DFT results

compound; symmetry; case; method; remark; result; measured
HfSiGe; F222; -; PBEsol; -; "lattice parameter a 5.079 Å; lattice constant b 8.671 Å; c lattice constant 8.966 Å; calculated density 9.393 g/cm3; mean nearest-neighbour (NN) spacing 2.660 Å; average distance between Hf and its 10 nearest neighbours 2.825 Å"; -
L12 TiRh3; -; -; LAK; -; calculated energy band gap 0.00 eV; band gap 0 eV (a metal, no gap)
Mg3MnO4; C2/m; neutral O vacancy (V_O) (next to 5 Mg and 1 Mn), 32-atom cell; r2SCAN+rVV10; -; "total spin magnetic moment of the cell 0.000 μ_B; highest spin moment of any atom 4.158 μ_B"; -
hexagonal zinc telluride(11-20) surface; P6_3mc; 6.5 Å film; HSE06@PBE; -; electron affinity 3.22 eV; ZnTe (zincblende, F-43m): electron affinity 3.53 eV
Ni2In3(10-10) surface; P-3m1; 7.7 Å film; PBE; -; E_vac − EF 4.25 eV; -
IrPd; P4/mmm; -; LDA; -; "density of electronic states g(E) within roughly 0.4 eV on either side of the Fermi level 1.383 states/eV per atom; direction-averaged Drude plasma frequency 7.455 eV; free-carrier plasma energy in the ab plane 7.560 eV; intraband plasma frequency ωp (E ∥ c) 7.241 eV; orientation-averaged ρλ product 4.955 10⁻¹⁶ Ω m²; ρλ perpendicular to the c-axis 5.001 10⁻¹⁶ Ω m²"; -
Zr3CN(0001) surface; R-3; 10.5 Å film; PBE; doubtful: it includes the strain energy of another functional's geometry; surface energy 2.92 J/m2; -
Ti3MoAl8; Imm2; -; PET-OMat-S (machine-learned potential); -; formation enthalpy -0.37 eV atom⁻¹; -
Pb3SnI8; P2/m; -; PBE+D3(BJ); -; calculated energy band gap 2.00 eV; -
EuGeN2; P3m1; (11-20) surface, 3.5 Å film; PBEsol; -; "mean nearest-neighbour (NN) spacing 1.911 Å; separation of the film's two opposite outermost atomic planes 1.966 Å; minimum nearest-neighbour distance 1.765 Å"; -
PtGa2; I4/mmm; Ge incorporated on the Ga sublattice (Ge_Ga), under -0.8% of biaxial strain in the (001) plane, 1 in 16; PBE; -; "lattice parameter a 4.215 Å; c lattice constant 6.116 Å; mean dopant-site bond length (CN = 4) 2.592 Å; ΔV/V (per-atom volumes) 0.443 %"; -
TiVWNbO8; Pmmm; -; PBEsol; -; formation enthalpy -2.54 eV atom⁻¹; -
Hg7S2Te5; Cm; -; Stillinger-Weber (force field); -; "modulus of rigidity (Hill average) 15.79 GPa; Young's modulus E in the Hill approximation 42.66 GPa; Hill-averaged Poisson ratio 0.351; longitudinal sound velocity vl (polycrystalline) 2.920 km s⁻¹; polycrystalline transverse sound velocity 1.399 km s⁻¹; elastic-constant Debye temperature TD 149.1 K"; -
rutile MoO2; P42/mnm; (001) surface, 8.0 Å film; MACE-MPA-0 (machine-learned potential); doubtful: the cells may differ in a second way, such as a distortion that only some of them made, so their differences needn't come from the stated change; surface energy 1.79 J/m2; -
L21 Ni2MnSn; -; -; PBE; -; mean atomic volume 13.9 Å³/atom; volume 13.85 Å³/atom (diffraction)
MgCdO2; P4/mmm; -; PBE; doubtful: it includes the strain energy of another functional's geometry; mixing enthalpy with respect to Fm-3m MgO and Fm-3m CdO 140.2 meV/atom; -
Ru8CuAl7; I4/mmm; In incorporated on the Al sublattice (In_Al) (site 2 of 3), 1 in 14; r2SCAN; -; substitution energy E_sub 2.11 eV; -
InGaSeTe; Cm; sheet, 2 layers; LDA; -; valence band maximum below the vacuum level 5.38 eV; -
barium iron tantalate; P4/mmm; -; r2SCAN; -; formation enthalpy -2.92 eV atom⁻¹; -
In2NP; R3m; neutral P-on-In antisite defect (P_In) (next to 1 N), 28-atom cell; PBEsol; doubtful: the average over energy may be far from the value at the Fermi level itself, and can even change the other way; density of electronic states g(E) within roughly 0.4 eV on either side of the Fermi level 0.127 states/eV per atom; -
BeTiCTe(11-20) surface; R3m; 10.0 Å film; PET-MAD-S 1.6 (machine-learned potential); doubtful: the cells may differ in a second way, such as a distortion that only some of them made, so their differences needn't come from the stated change; surface energy -1.58 J/m2; -
CsLuS2(11-20) surface; P6_3/mmc; 7.9 Å film; PET-OMAD-S (machine-learned potential); -; surface energy 0.41 J/m2; -
yttrium monoaluminate(11-20) surface; R-3c; 10.5 Å film; PBE; doubtful: it includes the strain energy of another functional's geometry; surface energy 1.26 J/m2; -
W3MoS8; P-6m2; Cl incorporated on the S sublattice (Cl_S) (site 2 of 4), 1 in 24; r2SCAN+D3(BJ); -; "lattice parameter a 3.168 Å; c lattice constant 24.75 Å; mean dopant-site bond length (CN = 3) 2.514 Å; ΔV/V (per-atom volumes) -0.115 %"; -